Simulation summary

When FeLiGeO₄ [P6₂22] is calculated with PBE+U, the a-axis lattice constant is 5.565 Å and the cell parameter along the c axis is 12.36 Å.

We ran rVV10 on ZnSiSe₃ [Cm] (at 1.5 gigapascals) and found that its a-axis lattice constant is 14.41 Å, its length of lattice vector b is 3.599 Å, its cell parameter along the c axis is 9.038 Å, its volumetric mass density is 4.700 g/cm^3 and its mean NN distance is 2.392 Å.

We ran PBEsol on InSc₂Y₂N₅ [I4/mmm] (ε_biax = -0.8% in the (001) plane) and found that its a-axis lattice constant is 3.298 Å, its cell parameter along the c axis is 23.30 Å, its volumetric mass density is 5.928 g/cm^3, its mean NN distance is 2.275 Å, its shortest center-to-vertex distance in the Y coordination polyhedron is 2.307 Å and its longest Y–neighbour distance in the first coordination sphere is 2.528 Å.

When zinc-blende InP [F-43m] (+1% uniaxial strain along [111]) is calculated with PBEsol, the a-axis lattice constant is 5.890 Å, the volumetric mass density is 4.740 g/cm^3, the mean NN distance is 2.548 Å, the shortest center-to-vertex distance in the P coordination polyhedron is 2.548 Å, the longest P–neighbour distance in the first coordination sphere is 2.557 Å and the average Poisson strain is -0.226 %. Measurements on unstrained InP (F-43m) find a density of 4.8 g/cm³ (given as specific gravity). Measurements on unstrained InP (sphalerite, F-43m) find a = 5.869 Å (291.15 K).

When ScB₄N₅ [R3m] is calculated with PBEsol, the a-axis lattice constant is 2.677 Å, the cell parameter along the c axis is 34.62 Å, the volumetric mass density is 3.668 g/cm^3 and the mean NN distance is 1.602 Å.

We ran r2SCAN on Pt₅La [P6/mmm] (+0.8% uniaxial strain parallel to [11̄00]) and found that its a-axis lattice constant is 5.449 Å, its cell parameter along the c axis is 4.400 Å, its volumetric mass density is 16.45 g/cm^3, its mean NN distance is 2.772 Å, its shortest center-to-vertex distance in the Pt coordination polyhedron is 2.700 Å and its longest Pt–neighbour distance in the first coordination sphere is 2.725 Å. In experiments on unstrained Pt5La (P6/mmm), a = 5.393, c = 4.388 Å.

We ran PBEsol on Sn₅SSe₄ [R3̄m] (ε_biax = +1% in the (0001) plane) and found that its a-axis lattice constant is 4.220 Å, its cell parameter along the c axis is 50.56 Å, its volumetric mass density is 6.016 g/cm^3, its mean NN distance is 2.954 Å, its shortest center-to-vertex distance in the Sn coordination polyhedron is 2.898 Å and its longest Sn–neighbour distance in the first coordination sphere is 2.980 Å.

When ScGe₂SbTe₅ [P3m1] (+1.6% uniaxial strain parallel to [11̄00]) is calculated with rev-vdW-DF2, the a-axis lattice constant is 4.261 Å, the cell parameter along the c axis is 16.99 Å, the volumetric mass density is 5.967 g/cm^3, the mean NN distance is 2.920 Å, the shortest center-to-vertex distance in the Sb coordination polyhedron is 2.963 Å and the longest Sb–neighbour distance in the first coordination sphere is 3.279 Å.

When cubic double perovskite BiBa₂SbO₆ is calculated with PBE, the a-axis lattice constant is 8.674 Å, the volumetric mass density is 7.139 g/cm^3, the mean NN distance is 2.260 Å, the shortest center-to-vertex distance in the Sb coordination polyhedron is 2.021 Å and the longest Sb–neighbour distance in the first coordination sphere is 2.021 Å. Experiment gives it a = 8.579 Å (diffraction).

We ran PBE on Zn₂CdMgO₄ [Cm] and found that its a-axis lattice constant is 12.28 Å, its length of lattice vector b is 3.375 Å, its cell parameter along the c axis is 5.843 Å, its volumetric mass density is 5.126 g/cm^3, its mean NN distance is 2.021 Å and its β (conventional cell) is 117.6 deg.

We ran PBE+U on Ga₈HgAu₂Gd₃ [Immm] and found that its a-axis lattice constant is 4.335 Å, its length of lattice vector b is 10.19 Å and its cell parameter along the c axis is 12.73 Å.

We ran PBE on PdVTb₃C [P2₁] and found that its a-axis lattice constant is 8.053 Å, its length of lattice vector b is 7.660 Å, its cell parameter along the c axis is 8.149 Å and its β (conventional cell) is 90.10 deg.

We ran PBEsol on WTiTe₈ [P422] and found that its a-axis lattice constant is 6.446 Å, its cell parameter along the c axis is 6.738 Å, its volumetric mass density is 7.429 g/cm^3 and its mean NN distance is 2.816 Å.

When SnGeSe₂ [R3̄m] (ε_biax = +1% in the (0001) plane) is calculated with PBEsol, the a-axis lattice constant is 4.098 Å, the cell parameter along the c axis is 19.79 Å, the volumetric mass density is 6.045 g/cm^3, the mean NN distance is 2.852 Å, the shortest center-to-vertex distance in the Sn coordination polyhedron is 2.954 Å and the longest Sn–neighbour distance in the first coordination sphere is 2.954 Å.

When nickel phosphorus trisulfide [C2/m] (ε_biax = -0.5% in the (001) plane) is calculated with PBE+D3(BJ), the a-axis lattice constant is 5.720 Å, the length of lattice vector b is 9.911 Å, the cell parameter along the c axis is 6.455 Å, the volumetric mass density is 3.527 g/cm^3, the mean NN distance is 2.109 Å and the shortest center-to-vertex distance in the Ni coordination polyhedron is 2.400 Å. In the lab, NiPS3 (C2/m) shows a = 5.808, b = 10.095, c = 6.63 Å (powder X-ray diffraction, on the paper's own axes).

We ran r2SCAN on SnSi₂Ge₃ [P3m1] and found that its a-axis lattice constant is 4.052 Å, its cell parameter along the c axis is 9.974 Å, its volumetric mass density is 4.598 g/cm^3, its mean NN distance is 2.432 Å, its shortest center-to-vertex distance in the Si coordination polyhedron is 2.382 Å and its longest Si–neighbour distance in the first coordination sphere is 2.460 Å.

When NbW4MoC6 [P-6m2] is calculated with PBEsol, the a-axis lattice constant is 2.915 Å, the cell parameter along the c axis is 16.99 Å, the volumetric mass density is 13.23 g/cm^3 and the mean NN distance is 2.186 Å.

We ran r2SCAN on MgCo6Ge6 [P6/mmm] (+3.6% uniaxial strain along [11-20]) and found that its a-axis lattice constant is 5.030 Å, its cell parameter along the c axis is 7.570 Å, its volumetric mass density is 7.973 g/cm^3, its mean NN distance is 2.411 Å, its shortest center-to-vertex distance in the Mg coordination polyhedron is 2.553 Å and its longest Mg–neighbour distance in the first coordination sphere is 3.224 Å. When unstrained MgCo6Ge6 (P6/mmm) is measured, a = 5.071, c = 7.745 Å (diffraction).

When Ni₃CoSi₈ [Pmmm] (ε_biax = +2% in the (001) plane) is calculated with PBE, the a-axis lattice constant is 3.905 Å, the length of lattice vector b is 5.509 Å, the cell parameter along the c axis is 7.545 Å, the volumetric mass density is 4.703 g/cm^3, the mean NN distance is 2.340 Å and the shortest center-to-vertex distance in the Si coordination polyhedron is 2.320 Å.

When PtAuSn8 [C222] (-2.4% biaxial strain in the (010) plane) is calculated with PBE, the a-axis lattice constant is 6.476 Å, the length of lattice vector b is 12.07 Å, the cell parameter along the c axis is 6.407 Å, the volumetric mass density is 8.901 g/cm^3, the mean NN distance is 2.830 Å and the shortest center-to-vertex distance in the Au coordination polyhedron is 2.886 Å.

When TaZrCSi [R3m] is calculated with PBE, the a-axis lattice constant is 3.224 Å, the cell parameter along the c axis is 20.11 Å, the volumetric mass density is 8.592 g/cm^3 and the mean NN distance is 2.356 Å.

When Bi₂CoHf₆ [P6̄2m] (ε_biax = -3% in the (0001) plane) is calculated with PBE, the a-axis lattice constant is 7.628 Å, the cell parameter along the c axis is 3.741 Å, the volumetric mass density is 13.63 g/cm^3, the mean NN distance is 2.803 Å, the shortest center-to-vertex distance in the Hf coordination polyhedron is 2.586 Å and the longest Hf–neighbour distance in the first coordination sphere is 3.741 Å. In the lab, unstrained Bi2CoHf6 (P-62m) shows a = 7.778, c = 3.626 Å (polycrystal, powder XRD).

When TiZrBa₂O₆ [Amm2] (ε_biax = +2% in the (100) plane) is calculated with PBE, the a-axis lattice constant is 8.040 Å, the length of lattice vector b is 6.035 Å, the cell parameter along the c axis is 6.084 Å, the volumetric mass density is 5.734 g/cm^3, the mean NN distance is 2.129 Å and the longest Ba–neighbour distance in the first coordination sphere is 3.269 Å.

We ran PBE+U on CsHgFeF6 [Imma] and found that its a-axis lattice constant is 7.815 Å, its length of lattice vector b is 7.830 Å and its cell parameter along the c axis is 10.82 Å.

When InNiLi₂ [F4̄3m] (ε_biax = -2.4% in the (111) plane) is calculated with PBEsol, the a-axis lattice constant is 6.051 Å, the volumetric mass density is 5.622 g/cm^3, the mean NN distance is 2.592 Å, the shortest center-to-vertex distance in the Ni coordination polyhedron is 2.587 Å, the longest Ni–neighbour distance in the first coordination sphere is 2.719 Å and the lattice strain perpendicular to the (111) planes is 1.395 %.

We ran PBEsol on CuNiCo₃ [R3m] and found that its a-axis lattice constant is 2.454 Å, its cell parameter along the c axis is 30.39 Å, its volumetric mass density is 9.401 g/cm^3, its mean NN distance is 2.428 Å, its shortest center-to-vertex distance in the Cu coordination polyhedron is 2.454 Å and its longest Cu–neighbour distance in the first coordination sphere is 2.530 Å.

We ran r2SCAN on WSnO₅ [Pm] (at 5 gigapascals) and found that its a-axis lattice constant is 6.299 Å, its length of lattice vector b is 3.743 Å, its cell parameter along the c axis is 7.357 Å, its volumetric mass density is 7.327 g/cm^3, its mean NN distance is 1.879 Å and its average of the 6 shortest interatomic distances from the Sn site is 2.046 Å.

We ran PBE+D3(BJ) on LiSbO2 [P3m1] and found that its a-axis lattice constant is 3.841 Å, its cell parameter along the c axis is 4.681 Å, its volumetric mass density is 4.461 g/cm^3 and its mean NN distance is 2.096 Å.

When TaVSe5 [I4mm] is calculated with PBE, the a-axis lattice constant is 6.662 Å, the cell parameter along the c axis is 11.91 Å, the volumetric mass density is 3.939 g/cm^3, the mean NN distance is 2.374 Å, the shortest center-to-vertex distance in the Se coordination polyhedron is 2.342 Å and the longest Se–neighbour distance in the first coordination sphere is 2.482 Å.

When cubic BaTiO3 [Pm-3m] is calculated with PBEsol, the a-axis lattice constant is 3.972 Å, the volumetric mass density is 6.179 g/cm^3, the mean NN distance is 2.151 Å, the shortest center-to-vertex distance in the Ba coordination polyhedron is 2.809 Å and the longest Ba–neighbour distance in the first coordination sphere is 2.809 Å. As measured, it has a = 4.031 Å (cubic) and a density of 6.02 g/cm³ (cubic).

We ran PBEsol on AgPt₃ [Cmmm] (-1% uniaxial strain parallel to [001]) and found that its a-axis lattice constant is 5.568 Å, its length of lattice vector b is 8.032 Å, its cell parameter along the c axis is 2.719 Å, its volumetric mass density is 18.93 g/cm^3, its mean NN distance is 2.719 Å and its shortest center-to-vertex distance in the Pt coordination polyhedron is 2.719 Å.

We ran PBEsol on Au₄Co₄YLaAs₄ [Pm] and found that its a-axis lattice constant is 7.502 Å, its length of lattice vector b is 3.754 Å, its cell parameter along the c axis is 8.368 Å, its volumetric mass density is 10.99 g/cm^3, its mean NN distance is 2.496 Å and its β (conventional cell) is 96.03 deg.